Calculated properties

Q: What does SevenNet-0 (machine-learned potential) give for rhombohedral B5PAsSb3 (R3m, rhombohedral) (remark: without LO-TO splitting)?
A: The highest zone-center phonon frequency is 651 cm-1.

Q: What does PET-MAD-S 1.6 (machine-learned potential) give for monoclinic Sn3Cd3Se2Te4 (C2/m, monoclinic) (on the lattice of Pb3Sn3Se2Te4) (remark: without LO-TO splitting)?
A: The highest zone-center phonon frequency is 150 cm-1.

Q: What does r2SCAN give for Y2Sc3N5 (R3m) (remark: without LO-TO splitting)?
A: The highest zone-center phonon frequency is 693 cm-1.

Task: estimate the r2SCAN result for B2NP (P-4m2) (+3% biaxial strain in the (110) plane, other dimensions held) (remark: without LO-TO splitting).
Answer: highest zone-center phonon frequency 933 cm-1

Q: What does r2SCAN give for RbBrF2 (P63/mmc) (remark: without LO-TO splitting)?
A: The highest zone-center phonon frequency is 503 cm-1.

Q: What does PBEsol+D3 give for zinc-blende magnesium selenide (+1.5% biaxial strain in the (111) plane) (remark: without LO-TO splitting)?
A: The highest zone-center phonon frequency is 284 cm-1.

Task: estimate the r2SCAN result for monoclinic AuLi4I2Cl (P2/m, monoclinic) (remark: without LO-TO splitting).
Answer: highest zone-center phonon frequency 354 cm-1

Q: What does PBEsol give for rhombohedral AuCuBa2 (R3m, rhombohedral) (remark: without LO-TO splitting)?
A: The highest zone-center phonon frequency is 149 cm-1.

Task: estimate the MACE-MPA-0 (machine-learned potential) result for tetragonal Ni3Ta8C (P422, tetragonal) (on the lattice of Ta8Si3C) (remark: without LO-TO splitting).
Answer: highest zone-center phonon frequency 288 cm-1

Q: What does Stillinger-Weber (force field) give for monoclinic ordered Zn0.5Hg0.5Se (Cm, monoclinic) (+2% uniaxial strain along [001]) (remark: without LO-TO splitting)?
A: The highest zone-center phonon frequency is 311 cm-1.

Q: What does HISS give for rhombohedral Zn4PbS2Se3 (R3m, rhombohedral) (remark: without LO-TO splitting)?
A: The highest zone-center phonon frequency is 340 cm-1.

Experiment gives GeBi2Te4 (R-3m) a highest zone-centre phonon of 159.8 cm⁻¹ (single crystal, 4 K, Raman scattering).
Q: What does LDA give for GeBi2Te4 (R-3m) (remark: without LO-TO splitting)?
A: The highest zone-center phonon frequency is 153 cm-1.

Task: estimate the rev-vdW-DF2 result for hexagonal ZnIrLa (P-6m2, hexagonal) (+2.4% uniaxial strain along [1-100]) (remark: without LO-TO splitting).
Answer: highest zone-center phonon frequency 206 cm-1

Q: What does r2SCAN give for trigonal Zn2Co (P-3m1, trigonal) (remark: without LO-TO splitting)?
A: The highest zone-center phonon frequency is 247 cm-1.

Task: estimate the MACE-MPA-0 (machine-learned potential) result for Mg6PtIn2 (P-62m) (remark: without LO-TO splitting).
Answer: highest zone-center phonon frequency 235 cm-1

Q: What does SevenNet-l3i5 (machine-learned potential) give for purple plague (AuAl2) (+2.4% biaxial strain in the (001) plane) (remark: without LO-TO splitting)?
A: The highest zone-center phonon frequency is 250 cm-1.

Task: estimate the vdW-DF3-opt2 result for hexagonal Ag2Rb2SeTe (P-6m2, hexagonal) (-3% biaxial strain in the (10-10) plane, other dimensions held) (remark: without LO-TO splitting).
Answer: highest zone-center phonon frequency 182 cm-1

In the lab, NaCoO2 (R-3m) shows a highest zone-centre phonon of 586 cm⁻¹ (powder, Raman scattering).
Task: estimate the r2SCAN result for tetragonal NaCoO2 (sodium cobalt oxide) (P4/nmm, tetragonal) (remark: not the ground state; doubtful: two programs disagree under PBEsol; without LO-TO splitting).
Answer: highest zone-center phonon frequency 806 cm-1

Task: estimate the PBEsol result for tetragonal WHf5 (P4/mmm, tetragonal) (remark: without LO-TO splitting).
Answer: highest zone-center phonon frequency 150 cm-1

Q: What does r2SCAN give for orthorhombic Ni2LaPO (Cmcm, orthorhombic) (remark: without LO-TO splitting)?
A: The highest zone-center phonon frequency is 379 cm-1.

Q: What does MACE-MPA-0 (machine-learned potential) give for orthorhombic VTiSi2 (Immm, orthorhombic) (remark: without LO-TO splitting)?
A: The highest zone-center phonon frequency is 385 cm-1.

Q: What does PBEsol give for tetragonal Au2SrSi2 (I4/mmm, tetragonal) (remark: doubtful; without LO-TO splitting)?
A: The highest zone-center phonon frequency is 383 cm-1.

Experiment gives unstrained C (diamond, Fd-3m) a highest zone-centre phonon of 1332 cm⁻¹ (single crystal, Raman).
Task: estimate the r²SCAN+D4 result for cubic C (carbon) (Fd-3m, cubic) (+1.2% uniaxial strain along [111]) (remark: without LO-TO splitting).
Answer: highest zone-center phonon frequency 1327 cm-1

Task: estimate the PET-OMAD-S (machine-learned potential) result for trigonal VWTiC3 (P3m1, trigonal) (+0.5% biaxial strain in the (10-10) plane) (remark: without LO-TO splitting).
Answer: highest zone-center phonon frequency 684 cm-1